Simulation summary

Formula  Space group  System  measured  Theory  Calculated energy band gap [eV]
ZnCdSSe  P63mc, #186  -  Cd0.5Zn0.5S0.5Se0.5 (wurtzite, P63mc): band gap = 2.43 eV (film, 300 K, optical transmission)  PBE0  2.9
PtCoNb6  Pm-3, #200  -  -  PBEsol+DMFT  0.0
CuFeS3  R-3, #148  -  -  HSEsol  0.0
Cs2GeF2Br2Cl2  Fmmm, #69  -  -  HSE06  4.0
V2Mn3Au  P63/mmc  -  -  HSE06  0.0
CdAsP  C2  at 2 GPa  -  HSEsol  0.0
WAu3  Pmmn  +1.5% uniaxial strain along [010], other dimensions held  -  HSE06  0.0
IrGe  P63/mmc, #194  -  IrGe (B13, MnP type, Pnma): band gap = 0 eV (a metal, no gap)  HSE06  0.0
CsZrI3  P63/mmc  on the lattice of CsTiI3  -  HSE06  0.0
CuSr2F8  C2/m, #12  -  -  PBEsol+DMFT  0.0
Sn2ZnO5  C2/c, #15  lattice fixed to that of ZnGe2O5  -  evGW0@PBEsol  3.8
ZrHf3O8  I-42m, #121  biaxially strained by +2% in the (001) plane  -  LAK  4.8